compound  space group  system  theory  remark  result  measured
ordered AgGaS1.5Te0.5  C2  (001)-plane biaxial strain: +3%  r²SCAN  -  E_strain 8.965 meV/atom; half-trace of the in-plane stress tensor (compression negative) 2.059 GPa  -
Hf2Sn2Se3S5  Cm  -  PET-OMat-S+D3(BJ) (machine-learned potential)  -  enthalpy of formation -1.0 eV per atom  -
Ti2Ag  I4/mmm  -  TM  -  mean atomic volume 17 Å3/atom  -
ordered Mg0.5Cd0.5ZnZr  Imma  -  PBEsol  -  near-Fermi-level density of states (DOS, window half-width ≈ 0.4 eV) 0.533 states/eV per atom; Voigt–Reuss–Hill shear modulus 39.77 GPa; Hill-averaged Young's modulus 102.3 GPa; Γ-point frequency of the computational cell's topmost phonon branch 245.4 1/cm; formation energy referenced to the P4/nmm phases of MgZrZn and CdZrZn -25.73 meV/atom; Hill-averaged Poisson ratio 0.286  -
Mg3Sc2Fe  P4/mmm  -  HSE06  -  incompressibility 56 GPa  -
BeMgSi2As4  I-42m  in the BeMgGe2As4 lattice  HSE06  -  calculated direct gap E_g,dir 0.991 eV  -
SnGe3  P-4m2  -0.5% biaxial strain in the (001) plane  LDA  -  near-Fermi-level density of states (DOS, window half-width ≈ 0.2 eV) 0.064 states/eV per atom; E_strain 0.389 meV/atom; half-trace of the in-plane stress tensor (compression negative) -0.525 GPa  -
WTiSi3C5  P3m1  -1.6% uniaxial strain along [11-20]  HSE06  -  calculated band gap E_g 0.0 eV  -
Zr2HfN  P63/mmc  -  PET-OMAD-S (machine-learned potential)  -  frequency of the lowest Γ-point optical mode (negative values denote imaginary frequencies) 41.23 1/cm  -
KAgGa2S4  I-42m  -  r2SCAN+D3(BJ)  -  effective mass of electrons 0.22 m0  -
BaAg2Sn3  P6/mmm  -  MACE-MPA-0 (machine-learned potential)  -  incompressibility 39 GPa  -
ordered Ti2Ga0.5In0.5  P-6m2  -  LAK  doubtful: it includes the strain energy of another functional's geometry  enthalpy of formation -0.2 eV per atom  -
HfZr4S10  C2/m  -  rVV10  without LO-TO splitting  highest phonon wavenumber at q = 0 (without LO–TO splitting) 322 1/cm  -
orthorhombic copper metagermanate  Pmma  [010] axis strained uniaxially by -1%  r2SCAN+D3(BJ)  not the ground state  mean atomic volume 12 Å3/atom  unstrained CuGeO3 (Pmma): volume 11.98 Å³/atom (diffraction)
LiNi2P2  I4/mmm  -  PET-OMAD-S (machine-learned potential)  without LO-TO splitting  highest phonon wavenumber at q = 0 (without LO–TO splitting) 482 1/cm  -
MgLiVO4  Cmcm  external pressure of 5 GPa  vdW-DF2  -  frequency of the lowest Γ-point optical mode (negative values denote imaginary frequencies) 113.6 1/cm  -